MoCrMg2O8 in Amm2, #38, -2.25% strain applied along the [100] axis | PET-OMat-S (machine-learned potential) | volume 13.0 Å³/atom
W2HfCN2 in P-3m1, #164 | GGA-PBE | density of states within about 0.2 eV of the Fermi level 0.421 states/eV per atom
AlSc2N3 in P-3m1, #164, -1.6% strain applied along the [0001] axis | GGA-PBE | energy relative to the unstrained cell 3.900 meV/atom | uniaxial stress, positive in tension -7.018 GPa
PbSiCl6 in P312, #149, [11-20], [0001] shear strain component = +1.5% | MACE-MPA-0+D3(BJ) (machine-learned potential) | energy relative to the unstrained cell 0.019 meV/atom | shear stress 0.013 GPa
spinel cobalt(II,III) sulfide, [110], [001] shear strain component = +1.2% | SevenNet-l3i5 (machine-learned potential) | energy relative to the unstrained cell 0.234 meV/atom | shear stress 0.438 GPa
AuInSn in I4mm | PBE+D3(BJ) | density of states within about 0.2 eV of the Fermi level 0.489 states/eV per atom
Cu2FeWSb2 in P4mm, #99, +3% strain applied along the [110] axis | GGA-PBEsol | mean transverse strain -0.691 %
Ge3Si8C3 in Cm | LDA (remark: doubtful: it includes the strain energy of another functional's geometry) | formation energy 0.45 eV/atom
cubic BZO in Pm-3m, #221 | HSE06@PBE | calculated smallest direct gap 5.256 eV; vs measured: smallest direct gap = 4.86 eV (cubic perovskite, UV-visible transmittance)
Zr3CN2 in C2/m, #12 | r²SCAN | density 7.006 g/cm³ | mean distance to the nearest neighbour 2.300 Å | lattice constant a 10.35 Å | lattice constant b 4.625 Å | lattice constant c 6.548 Å | β of the conventional cell 108.4 °
CuScTe2 in P3m1, #156, -1% strain applied along the [11-20] axis | GGA-PBE | volume 26.3 Å³/atom
Ag6Mo in Fm-3m, #225, -1.5% strain applied along the [111] axis | GGA-PBEsol | density of states within about 0.2 eV of the Fermi level 0.500 states/eV per atom | spin polarisation near the Fermi level -5.43 % | largest spin moment on one atom 2.310 μB | energy relative to the unstrained cell 1.013 meV/atom | uniaxial stress, positive in tension -1.302 GPa
In4N3As in P3m1, #156 | PBE+D3 (remark: doubtful: it includes the strain energy of another functional's geometry) | formation energy 0.11 eV/atom
Sn2Fe3Mo3 in Amm2, #38, -1.2% strain applied along the [001] axis | GGA-PBEsol | density of states within about 0.2 eV of the Fermi level 0.631 states/eV per atom | spin polarisation near the Fermi level 2.31 % | largest spin moment on one atom 2.236 μB | energy relative to the unstrained cell 1.255 meV/atom | uniaxial stress, positive in tension -2.138 GPa
Cr6YGe5Si in Cmcm, #63 | GGA-PBE | net magnetic moment 0.00 μB/atom
ordered Zr0.8Ti0.2N in R-3m, #166 | SevenNet-l3i5 (machine-learned potential) | volume 11.8 Å³/atom